Computed values

PBE run on AuCu3-type YIn3 [Pm-3m], at 8 GPa finished: atomic volume = 22.5 Å3/atom [lab value: YIn3 (Pm-3m) at ambient pressure: volume 24.33 Å³/atom (diffraction)]